HSE06 hybrid DFT predicts that Sn3Si2 (Imm2) has a computed energy band gap of 0.00 eV.

HSE06 hybrid DFT predicts that CdC2N2S2 (C2/c) has a computed energy band gap of 3.58 eV.

HSE06 hybrid DFT predicts that the (101) surface of Nb4Mo (I4/m) (8.8 Å film) has a computed energy band gap of 0.00 eV.

DFT (PBEsol) gives the (010) monoclinic In₃Se₄ surface (No. 12) (9.9 Å thick film) (remark: doubtful: a missing or small moment may come from starting with too little spin, or none) a computed energy band gap of 0.00 eV. Experiment gives In3Se4 (phase not stated) an optical gap of 0.55 eV (approximate, self-doped n-type).

r2SCAN meta-GGA predicts that the (100) monoclinic Ag₈Sn₃ surface (No. 12) (4.5 Å thick film) has a computed energy band gap of 0.00 eV.

GW (G₀W₀@HSE06) predicts that orthorhombic ordered In₀.₈Al₀.₂P₀.₆As₀.₄ (No. 44) has a computed energy band gap of 1.56 eV.

HSE06 hybrid DFT predicts that MgZnCd2O4 (Pmmm) (remark: doubtful) has a computed energy band gap of 1.43 eV.

HSE06+D3 gives an isolated sheet of monoclinic Hf₃S₂Se₂Te₂ (No. 5) (1 ML) a computed energy band gap of 1.03 eV.

HSE06+D3(BJ) predicts that an isolated sheet of monoclinic CaPS₃ (No. 12) (2-layer-thick film) has a computed energy band gap of 3.69 eV.

HSE12s gives a (100)-cut slab of Rh₄NiZn (thickness: approx. 13 Å, indexing: ordered cell, substitution: Fe for outermost Ni) a computed energy band gap of 0.00 eV.

HSEsol predicts that a sheet of H3OBr (R3m) (2 layers) has a computed energy band gap of 5.75 eV.

HSE06 hybrid DFT gives the (112̄0) rhombohedral Hf₂GaN surface (No. 160) (7.9 Å thick film) a computed energy band gap of 0.00 eV.

HSE06 hybrid DFT predicts that the (101) surface of Zr4PtAg (P4/mmm) (9.5 Å film) has a computed energy band gap of 0.00 eV.

DFT-LDA gives the (112̄0) hexagonal PbS surface (No. 194) (8.1 Å thick film) a computed energy band gap of 0.78 eV. In experiments on bulk PbS (cubic, Fm-3m), the band gap is 0.41 eV (298 K).

r2SCAN meta-GGA predicts that the (101) tetragonal ZnAl₂Se₄ surface (No. 121) (9.7 Å thick film) has a computed energy band gap of 2.49 eV. Experimentally, ZnAl2Se4 (I-4) has a band gap of 3.52 eV (at 13 K, by optical spectroscopy, on a single crystal).

r2SCAN-L gives cubic CaInF₆ (No. 225) a computed energy band gap of 0.00 eV.

mBEEF predicts that the (100) surface of Ba2CdB2O6 (C2/m) (4.2 Å film) has a computed energy band gap of 2.50 eV.

HSE12s gives the (100) orthorhombic RbBaBr₃ surface (No. 59) (4.9 Å thick film) a computed energy band gap of 5.19 eV.

DFT (PBEsol) gives tetragonal BaAg₂Sn₂ (No. 139) a computed energy band gap of 0.00 eV.

r2SCAN meta-GGA predicts that the (100) monoclinic Cs₂Tl₃Cl₅ surface (No. 12) (13.3 Å thick film) has a computed energy band gap of 3.40 eV.

r2SCAN meta-GGA predicts that ZrVSe4 (P21) has a computed energy band gap of 0.00 eV.

HSE06 hybrid DFT gives the (110) super-Cmcm InSb surface (13.0 Å thick film) a computed energy band gap of 0.00 eV. Experimentally, bulk InSb (ZnS type, F-43m) has a band gap of 0.17 eV (298 K).

DFT (PBEsol) predicts that the (100) tetragonal SrCo₂GeP surface (No. 107) (3.8 Å thick film) has a computed energy band gap of 0.00 eV.

HSEsol predicts that the (110) tetragonal MgSc₅Ir₄ surface (No. 123) (8.9 Å thick film) has a computed energy band gap of 0.00 eV.

DFT-LDA gives AgCd2AlO4 (I-42m) a computed energy band gap of 0.00 eV.

r2SCAN meta-GGA predicts that the (311) cubic CrRh₃ surface (No. 221) (6.8 Å thick film) has a computed energy band gap of 0.00 eV.

r2SCAN meta-GGA predicts that MnPd4Pt (C2/m) (remark: not the ground state) has a computed energy band gap of 0.00 eV.

HSE06 hybrid DFT gives tetragonal Y₃Co₂Ni (No. 123) a computed energy band gap of 0.00 eV.

HSEsol gives the (101̄0) hexagonal Ti₂Si surface (No. 194) (3.8 Å thick film) a computed energy band gap of 0.00 eV.

HISS+SOC predicts that HfPtNiIn (F-43m) has a computed energy band gap of 0.00 eV.

DFT (PBEsol) predicts that the (112̄0) rhombohedral ordered Ga₀.₅Al₀.₅Bi surface (No. 160) (9.0 Å thick film) has a computed energy band gap of 0.36 eV.

vdW-DF3-opt2 gives the (110) cubic MgScIrNi surface (No. 216) (6.6 Å thick film) a computed energy band gap of 0.00 eV.